Calculated properties

| Compound | Space group | System | Functional | Remark | Result | expt. |
|---|---|---|---|---|---|---|
| Hf2CoNi2Si4 | Imm2, no. 44 | - | PBE | - | lattice constant a 3.867 Å; lattice constant b 6.504 Å; lattice constant c 11.15 Å; density 7.649 g/cm³; mean distance to the nearest neighbour 2.404 Å | - |
| WSTe | P-3m1, no. 164 | biaxially strained by -2.25% in the (0001) plane, cell otherwise fixed | PBE+D3(BJ) | - | energy relative to the unstrained cell 15.99 meV/atom; mean in-plane stress, positive in tension -5.700 GPa | - |
| PdSn4 | Ccce | - | r2SCAN | doubtful: it includes the strain energy of another functional's geometry | energy of formation -0.16 eV/atom | formation enthalpy -135 kJ/mol, or -0.2798 eV/atom |
| Zr2MoRu3Si3 | Amm2, no. 38 | - | PET-OMat-S (machine-learned potential) | - | lowest optical phonon at the zone centre (negative if imaginary) 106.7 cm⁻¹ | - |
| In3GaAl2P6 | P3m1 | - | PBEsol | without LO-TO splitting | top optical phonon 445 cm-1 | - |
| HfNbTi2O8 | Cmm2, no. 35 | uniaxial strain ∥ [100]: +2%, transverse dimensions constant | MACE-MPA-0 (machine-learned potential) | - | energy relative to the unstrained cell 4.913 meV/atom; uniaxial stress, positive in tension 6.544 GPa | - |
| pyrite-type SnO2 | Pa-3, no. 205 | - | PBE | - | lattice constant a 5.175 Å; density 7.223 g/cm³; mean distance to the nearest neighbour 2.113 Å | SnO2 (cassiterite, P42/mnm): density 6.99 g/cm³ (pure material) |
| ordered AlAs0.5Sb0.5 | Pmn2_1, no. 31 | - | PBE+D3(BJ) | - | computed smallest direct gap 0.924 eV | - |
| BaCa2Ti3O9 | Cmmm, no. 65 | at 1.5 GPa | r2SCAN | - | longest distance from O to its first shell of neighbours 1.967 Å; change in volume -0.773 % | - |
| Mg4SnSiO8 | P2/m, no. 10 | - | PBE | - | mean distance from the Mg site to its first shell of neighbours 2.080 Å | - |
| HfSSe | P3m1, no. 156 | uniaxially strained by -1% along [11-20] | PBE+D3(BJ) | - | energy relative to the unstrained cell 1.086 meV/atom; uniaxial stress, positive in tension -1.285 GPa | - |
| 19H-SiC | - | ε_biax = +1.5% in the (0001) plane | non-SCC DFTB (tight binding) | - | volume 10.8 Å³/atom | unstrained SiC (P3m1): volume 10.34 Å³/atom (diffraction) |
| Cu2NiSe3 | P-6m2, no. 187 | at 1.5 GPa | PBE | doubtful | net moment 0.10 μB/atom | - |
| BiAlO3 | R-3c | - | PBE+D3 | - | mean electron mass 0.47 m_e | - |
| Si2COS | Cc | -2.4% uniaxial strain along [010], other dimensions held | WC | - | computed band gap 2.53 eV | - |
| CsCdI3 | Pm-3m, no. 221 | - | HSE06 | - | computed band gap 0.59 eV | - |
| PbBi2Te4 | I-4m2, no. 119 | - | PBEsol | - | energy of formation -0.13 eV/atom | PbBi2Te4 (R-3m): formation enthalpy -168.5 kJ/mol, or -0.2495 eV/atom (298 K) |
| VRuO4 | Cmmm | +2% biaxial strain in the (001) plane, other dimensions held | PBEsol | - | density of states within about 0.2 eV of the Fermi level 0.593 states/eV per atom; energy relative to the unstrained cell 15.24 meV/atom; mean in-plane stress, positive in tension 11.77 GPa | - |
| NbW3CrN5 | P3m1 | - | PW91 | doubtful | largest spin moment on one atom 0.507 μB | - |
| Ti2CO2 | I-4m2, no. 119 | - | PET-MAD-S 1.6 (machine-learned potential) | - | lowest optical phonon at the zone centre (negative if imaginary) 170.8 cm⁻¹ | - |
| InGaS3 | R3c, no. 161 | - | PBEsol+D3(BJ) | doubtful: the gap is so narrow that the bands may be inverted | hole mass (harmonic mean over directions) 0.621 m_e | - |
| Si2CGe | P3m1 | - | GFN1-xTB (tight binding) | - | density of states within about 0.2 eV of the Fermi level 0.060 states/eV per atom | - |
| Li4AgF5 | I4/mmm, no. 139 | - | r2SCAN | - | computed band gap 0.89 eV | - |
| face-centered cubic Au | - | - | TPSS | - | density of states within about 0.2 eV of the Fermi level 0.283 states/eV per atom; mean Fermi velocity 13.53 10⁵ m/s; shear modulus (Hill average) 27.31 GPa; Young's modulus (Hill average) 77.67 GPa; elastic constant C11 185.2 GPa; elastic constant C12 155.7 GPa | shear modulus 28 GPa (hard), Young's modulus 77 GPa (293 K), C11 186 GPa (fcc, single crystal, 298 K), C12 157 GPa (fcc, single crystal, 298 K) |
| LaYH2O4 | Pm, no. 6 | - | HSE06 | - | computed band gap 5.52 eV | - |
| W5Mo | Cmmm, no. 65 | uniaxially strained by -2% along [100] | PBE | - | longest distance from Mo to its first shell of neighbours 2.752 Å; mean transverse strain 0.576 % | - |
| FePt2Ni9 | P4/mmm | +3% biaxial strain in the (110) plane, other dimensions held | PBEsol | - | density of states within about 0.4 eV of the Fermi level 1.323 states/eV per atom; spin polarisation near the Fermi level -54.36 %; largest spin moment on one atom 2.899 μB; energy relative to the unstrained cell 31.29 meV/atom; mean in-plane stress, positive in tension 13.95 GPa | - |
| SnFCl | P4/nmm, no. 129 | keeping the PbFCl lattice | SevenNet-l3i5 (machine-learned potential) | without LO-TO splitting | top optical phonon 225 cm-1 | - |
| L21 TiRu2Al | - | - | r2SCAN | - | density of states within about 0.2 eV of the Fermi level 0.858 states/eV per atom; mean Fermi velocity 3.433 10⁵ m/s | - |
| SrCaW2Se6 | P4/mmm, no. 123 | - | PBEsol | - | density 6.668 g/cm³; mean distance to the nearest neighbour 2.646 Å; lattice constant a 4.914 Å; lattice constant c 9.995 Å; mean distance from the Se site to its 2 nearest neighbours 2.485 Å | - |
| ordered Zr0.75Ti0.25O2 | Amm2, no. 38 | - | SevenNet-l3i5 (machine-learned potential) | - | volume 11.4 Å³/atom | - |
| MnAlPb | P4/nmm, no. 129 | - | PBEsol | - | density 8.845 g/cm³; mean distance to the nearest neighbour 2.654 Å; lattice constant a 4.131 Å; lattice constant c 6.361 Å; mean distance from the Pb site to its 9 nearest neighbours 2.915 Å | - |